[PBE+D3] AlPO4 [I-4]: hole eff. mass (directional harmonic avg.) = 4.094 m_e
[LDA] Ta₂VCN₂ [Amm2, orthorhombic]: electronic density of states near the Fermi level (within about 0.2 eV) = 0.202 states/eV per atom
[PBE] ZnO [P42/mnm]: formation energy = -1.4 eV atom⁻¹ [experiment: ZnO (zincite, P63mc): formation enthalpy = -348.3 kJ/mol, or -1.805 eV/atom (298 K)]
[rev-vdW-DF2] WReS₂Te₂ [P6̄m2, hexagonal]: cell volume per atom = 21 A^3/atom
[PBE] FeCoNi [P3m1, trigonal]: formation energy = 0.0 eV atom⁻¹
[PET-OMat-S (machine-learned potential)] SrRuO3 [I4/mcm], -0.75% biaxial strain in the (001) plane: cell volume per atom = 12 A^3/atom [experiment: unstrained SrRuO3 (Pnma): volume = 12.08 Å³/atom (diffraction)]
[AM05] PbAl₂TiO₆ [I4̄2m, tetragonal], at p = 15 GPa: hole eff. mass (directional harmonic avg.) = 0.726 m_e
[PET-MAD-S 1.6 (machine-learned potential)] Tl₂HgBiF₆ [Fm3̄m, cubic]: lowest zone-centre optic mode frequency (negative when imaginary) = -103.3 cm^-1
[PBE] Ni₂In₃ [P3̄m1, trigonal]: a = 4.438 Å, c lattice constant = 5.360 Å, density ρ = 8.388 g/cm^3, ⟨dNN⟩ = 2.658 Å [experiment: a = 4.39, c = 5.3 Å (δ', D5_13)]
[PET-MAD-S 1.6 (machine-learned potential)] SnMgO₂, atomically thin sheet, +2% in-plane biaxial strain: E_strain = 3.837 meV/atom, average in-plane stress σ2D (+ tensile, − compressive) = 2.140 N/m
[PBEsol] NiCu₂Al [F4̄3m, cubic], at p = 6 GPa: lowest zone-centre optic mode frequency (negative when imaginary) = 188.3 cm^-1
[PET-OMat-S (machine-learned potential)] Pt₂Ni₂GeSi₃ [Pm, monoclinic]: cell volume per atom = 14 A^3/atom
[GFN1-xTB (tight binding)] graphite (C) [P6₃/mmc, hexagonal], shear strain of +1.12% between the [11̄00] and [112̄0] directions: lowest zone-centre optic mode frequency (negative when imaginary) = 21.08 cm^-1
[HSE06] phenacite-type Ge₃N₄, ε_biax = -1.2% in the (0001) plane (remark: doubtful: the k-points may have missed a band edge, or a crossing of bands): calculated E_gap = 3.7 eV
[PBE] Sn3Se5S, sheet: CBM effective mass = 0.34 m_e
[r2SCAN] HfSi₃O₈ [P3m1, trigonal]: a = 5.423 Å, c lattice constant = 9.239 Å, density ρ = 2.757 g/cm^3, ⟨dNN⟩ = 1.633 Å
[SevenNet-0 (machine-learned potential)] Pb₄S₂SeTe [Pmmm, orthorhombic]: cell volume per atom = 30 A^3/atom
[PBE] La₃Pd₅Ni₂As₄ [C2/m, monoclinic]: magnetic moment = 0.0 μB/atom
[LDA] In2Se2HI [Pmm2], on the lattice of Y2Se2HI: electronic density of states near the Fermi level (within about 0.2 eV) = 0.542 states/eV per atom
[PBEsol] ScGe₂SbSe₅, atomically thin sheet, -3% in-plane biaxial strain (remark: doubtful): ionization energy = 4.4 eV
[SevenNet-l3i5 (machine-learned potential)] PdTiMoSe₆, atomically thin sheet, -1.2% in-plane biaxial strain: E_strain = 1.807 meV/atom, average in-plane stress σ2D (+ tensile, − compressive) = -0.734 N/m
[GFN1-xTB (tight binding)] Al₄P₂AsSb [P4̄2m, tetragonal], uniaxial [110] strain of -2.4%: E_strain = 3.571 meV/atom, uniaxial normal stress (compression negative) = -2.258 GPa
[SevenNet-0 (machine-learned potential)] Ag₃Cu₃Sn₂ [Pm, monoclinic], shear strain of +1.5% between the [010] and [100] directions: E_strain = 0.169 meV/atom, shear stress = 0.215 GPa
[GFN1-xTB (tight binding)] Si [C2/m, monoclinic], uniaxial [100] strain of +3.6% (remark: doubtful): CBM effective mass = 0.40 m_e [experiment: unstrained Si (Fd-3m): electron mass = 0.26 mₑ (a conductivity mass)]